{"formula": "silver iodide (AgI)", "sg": "No. 216", "xc": "HSEsol", "cell volume per atom [Å³ per atom]": 34.3, "experiment": "volume 34.31 Å³/atom (diffraction)"}
{"formula": "chalcopyrite copper aluminum diselenide", "xc": "BLYP", "cell volume per atom [Å³ per atom]": 23.5, "experiment": "volume 21.54 Å³/atom (diffraction)"}